DFT results

IrTi (Cmmm, no. 65); GAM; volume per atom: 14.9 Å³ per atom [lab value: IrTi (P4/mmm): volume = 14.74 Å³/atom (diffraction)]